Calculated properties

In experiments on unstrained PtSi (B31, Pnma), the band gap is 0 eV (a metal, no gap). Within r²SCAN, orthorhombic platinum monosilicide (No. 62) ((010)-plane biaxial strain: -2.25%) is found to have a computed bandgap energy of 0.00 eV. ordered AlAs0.75Sb0.25 (No. 25) ((100)-plane biaxial strain: -0.8%) was studied in GGA-PBE (remark: doubtful), where its static dielectric constant κ equals 12.3. HfSnTi2O8 (No. 3) was studied in GGA-PBEsol, where its m_e* equals 1.23 m_0. ordered Cd0.5Zn0.5Se0.5Te0.5 (No. 156) (uniaxial strain ε = +1.6% along [11-20]) was studied in Stillinger-Weber (force field), where its energy relative to the unstrained structure equals 1.493 meV per atom and its σ (uniaxial, tension positive) equals 1.077 GPa. Within PBE+D3(BJ), an atomically thin sheet of gallium monotelluride is found to have an IP of 5.32 eV. When unstrained SiO2 (P41212) is measured, the volume is 14.35 Å³/atom (diffraction). α-cristobalite silicon(IV) oxide (No. 92) (uniaxial strain ε = +1% along [001]) was studied in GGA-PBEsol, where its mean atomic volume equals 15.1 Å^3/atom. Within DFT-LDA, WMo (Imma) (+2.4% uniaxial strain along [010]) is found to have an electronic density of states near the Fermi level (within about 0.2 eV) of 0.548 states/eV per atom. Hf3SnO8 (No. 24) was studied in HSE06@PBE, where its computed bandgap energy equals 5.60 eV. Zn2SnGeO6 (R3) (-1.5% biaxial strain in the (10-10) plane) was studied in rigid-ion Morse (force field), where its energy relative to the unstrained structure equals 5.850 meV per atom and its half-trace of the in-plane stress tensor (compression negative) equals -6.223 GPa. As measured, GaAs (cubic, F-43m) has a bulk modulus of 75 GPa. Within PET-OMat-S (machine-learned potential), gallium monoarsenide (No. 194) is found to have a bulk elastic modulus of 74 GPa. Within SevenNet-0 (machine-learned potential), Ti4CrFe2Co (No. 160) is found to have a minimum optical phonon frequency ω_min at the Γ point (imaginary modes negative) of 89.29 cm^-1. ScP2S4Cl (No. 123) was studied in PET-MAD-S 1.6 (machine-learned potential), where its mean atomic volume equals 23.1 Å^3/atom. AuSn2Sb2 (P-3m1) (at 2 GPa) was studied in GGA-PBE, where its electronic density of states near the Fermi level (within about 0.2 eV) equals 0.494 states/eV per atom. In experiments on TaN (P-6m2), the volume is 10.78 Å³/atom (diffraction). Within vdW-DF, theta-TaN (P-6m2) is found to have a mean atomic volume of 11.2 Å^3/atom. LiCdN (No. 14) was studied in GGA-PBEsol, where its Debye characteristic temperature from elastic data equals 338.4 K. When TiSi (FeB type, Pnma) is measured, the density is 4.34 g/cm³. titanium monosilicide (No. 65) was studied in GGA-PBEsol, where its a equals 3.607 Å, its lattice constant b equals 4.131 Å, its c-axis lattice parameter equals 3.790 Å, its ρ_calc equals 4.467 g cm⁻³, its avg. NN distance r_NN equals 2.616 Å and its d_min(Si–first shell) equals 2.616 Å. Within PBE+D3(BJ), WNb3Se7Te (No. 156) is found to have a computed bandgap energy of 0.00 eV. HfZrO4 (Pmmn) (-2% biaxial strain in the (001) plane) was studied in HSE06@PBE, where its computed bandgap energy equals 6.36 eV. Measurements on CoSbS (Pmn21) find a volume of 17.15 Å³/atom (diffraction). cobalt sulfoantimonide (No. 198) was studied in r²SCAN, where its mean atomic volume equals 16.5 Å^3/atom. MnRu3B2C2 (No. 187) was studied in SevenNet-l3i5 (machine-learned potential), where its minimum optical phonon frequency ω_min at the Γ point (imaginary modes negative) equals -237.7 cm^-1. ordered MoSSe0.5Te0.5 (No. 156) was studied in PBE+D3(BJ), where its mean atomic volume equals 19.5 Å^3/atom. Measurements on Mg0.5Zn0.5O (alloy, P63mc) find a band gap of 4.5 eV (film). Within HSE06@PBE, ordered Mg0.5Zn0.5O (No. 166) is found to have a computed minimum direct band gap of 4.846 eV. ordered Ba0.5Ca0.5ZrO3 (No. 225) was studied in MACE-MPA-0 (machine-learned potential) (remark: without LO-TO splitting), where its highest Γ-point phonon frequency equals 797 cm^-1. Within PET-OMat-S (machine-learned potential), BaPbHf2O6 (No. 123) (external pressure of 5 GPa) is found to have a mean atomic volume of 14.2 Å^3/atom.